Calculated properties

DFT (PBEsol) gives Cd2Zn2S3Te in Pmmm a volume per atom of 20 Å³/atom.
optB88-vdW gives orthorhombic AgAlCuPt in Pmmm (under uniaxial strain of +0.8% in the [010] direction) a volume per atom of 15 Å³/atom.
PET-OMAD-S (machine-learned potential) gives orthorhombic InN3Y2 in Immm a volume per atom of 14 Å³/atom.
DFT (PBE) gives tetragonal MgO4SnZn2 in P-42m a volume per atom of 14 Å³/atom.
DFT (PBEsol) predicts that monoclinic NiRuSi2 in P21 (under uniaxial strain of -3% in the [001] direction) has a volume per atom of 12 Å³/atom.
DFT (PBEsol) predicts that trigonal CrN3RuW in P3m1 has a volume per atom of 9 Å³/atom.
DFT (LDA) predicts that trigonal Ge2SiSn in P3m1 ((0001) biaxial strain, ε = +3%) has a volume per atom of 25 Å³/atom.
PET-OMat-S (machine-learned potential) gives orthorhombic Si8Ta7Zr in Amm2 a volume per atom of 16 Å³/atom.
SevenNet-l3i5+D3(BJ) (machine-learned potential) predicts that rhombohedral Hf2O10Ti3 in R-3m (under 5 GPa pressure) has a volume per atom of 10 Å³/atom.
DFT (PBE) predicts that InGa2SbAs2 in P3m1 has a volume per atom of 28 Å³/atom.
rev-vdW-DF2 predicts that orthorhombic PdSSe in Pca21 ((010) biaxial strain, ε = +3%) has a volume per atom of 20 Å³/atom.
DFT (PBEsol) predicts that hexagonal MoN2Nb in P-6m2 ((0001) biaxial strain, ε = +1%) has a volume per atom of 10 Å³/atom.
DFT (PBEsol) predicts that BiCu3S3 in R-3 (+1.6% biaxial strain in the (0001) plane) has a volume per atom of 18 Å³/atom. Measurements on unstrained BiCu3S3 (P212121) find a volume of 19.26 Å³/atom (diffraction).
DFT (PBE) gives rhombohedral AgAl2Cu in R3m ((11-20) biaxial strain, ε = +2%) a volume per atom of 16 Å³/atom.
DFT (r2SCAN) predicts that CaHf2O5 in Cmcm has a volume per atom of 14 Å³/atom.
CHGNet 0.3.0 (machine-learned potential) gives CuAu-ordered AlAs2Ga in P-4m2 a volume per atom of 24 Å³/atom.